DFT results

Q: What does HSE06 give for Y4AsBiSb2 in Cmmm (-1.2% biaxial strain in the (001) plane)?
A: The calculated band gap is 0.00 eV.

Q: What does LDA give for Sb2Se3 in P21/m?
A: The calculated band gap is 0.00 eV.
In experiments on Sb2Se3 (Pnma), the band gap is 1.15 eV.

Q: What does rVV10 give for NiVTi2 in No. 123?
A: The calculated band gap is 0.00 eV.

Task: estimate the r2SCAN+D3(BJ) result for AlGaTeS2 in No. 36.
Answer: calculated band gap 1.19 eV

Q: What does r2SCAN+SOC give for InZnTiHf in No. 99?
A: The calculated band gap is 0.00 eV.

Task: estimate the HSE06 result for Ga3In2As5 in No. 119.
Answer: calculated band gap 0.75 eV
Measurements on Ga0.6In0.4As (alloy, F-43m) find a band gap of 0.9 eV (polycrystal, direct, n-type, extrapolated to 0 K, optical absorption).

Q: What does HISS give for Si7Ge9 in No. 156?
A: The calculated band gap is 1.04 eV.

Task: estimate the HSEsol result for Ga2InZn3Pd3Rh3 in No. 35.
Answer: calculated band gap 0.00 eV

Task: estimate the DD-r2SCANH result for LiNbO3-type SnZnO3 in No. 161 (uniaxially strained by +1.5% along [1-100]).
Answer: calculated band gap 4.05 eV
In experiments on unstrained SnZnO3 (R3c), the band gap is 3.4 eV.

Task: estimate the HSE06 result for LiNa7S4 in No. 6.
Answer: calculated band gap 3.40 eV

Task: estimate the r2SCAN+SOC result for SiSn in No. 8 (at 6 gigapascals).
Answer: calculated band gap 0.00 eV

Q: What does DSH+SOC give for Ba2Lu2O5 in P4/mmm (-1.5% biaxial strain in the (001) plane)?
A: The calculated band gap is 4.71 eV.

Task: estimate the HSE06 result for CuIrZrMg in No. 216.
Answer: calculated band gap 0.00 eV

Q: What does HSE06 give for rutile GeO2?
A: The calculated band gap is 3.74 eV.
Experimentally, it has a band gap of 4.68 eV (rutile).

Task: estimate the HSE06 result for Ag2Cu6Ge in No. 44.
Answer: calculated band gap 0.00 eV

Q: What does HSE06 give for IrCoNb2Zr2Si4 in No. 21?
A: The calculated band gap is 0.00 eV.

Q: What does HSE06 give for NbSrO3 in No. 167?
A: The calculated band gap is 0.00 eV.

Q: What does B3LYP give for B4PAsSb2 in Amm2 (-0.75% biaxial strain in the (010) plane)?
A: The calculated band gap is 1.92 eV.

Q: What does GLLB-SC give for MgCaAsBr in No. 129?
A: The calculated band gap is 2.88 eV.

Task: estimate the r²SCAN result for BiRbSTe in No. 160.
Answer: calculated band gap 1.67 eV

Task: estimate the rMGGAC result for L12 Pt3Cr in No. 221.
Answer: calculated band gap 0.00 eV

Task: estimate the r2SCAN+rVV10 result for Al2Ir3Fe in No. 164.
Answer: calculated band gap 0.00 eV

Q: What does LDA give for RbLiCl2 in P4/nmm (+2.4% uniaxial strain along [001])?
A: The calculated band gap is 4.35 eV.

Task: estimate the HSE06 result for GaPtZrLi in No. 216 ((001)-plane biaxial strain: +3%).
Answer: calculated band gap 1.65 eV

Task: estimate the HSE06 result for CdCu in No. 62.
Answer: calculated band gap 0.00 eV

Task: estimate the TPSSh result for Cd2Mg4TeSe5 in No. 1 (+2% axial strain along [001] at fixed cross-section).
Answer: calculated band gap 2.47 eV

Q: What does r²SCAN give for MgPb5SSe5 in P2/m (+4.5% biaxial strain in the (001) plane)?
A: The calculated band gap is 0.52 eV.

Q: What does r2SCANh give for AgCu3Br4 in No. 215?
A: The calculated band gap is 1.64 eV.

Task: estimate the optB86b-vdW result for GaAl2As3 in Imm2.
Answer: calculated band gap 1.41 eV

Task: estimate the PBEsol result for tetragonal perovskite RuSrO3 in No. 140.
Answer: calculated band gap 0.00 eV
In the lab, RuSrO3 (Pnma) shows a band gap of 0 eV (a metal, no gap).

Q: What does HSE06 give for SnCdLi2Br6 in No. 146?
A: The calculated band gap is 3.33 eV.

Task: estimate the r2SCAN+rVV10 result for Ta4Sr2Pb5BaO18 in No. 174.
Answer: calculated band gap 2.93 eV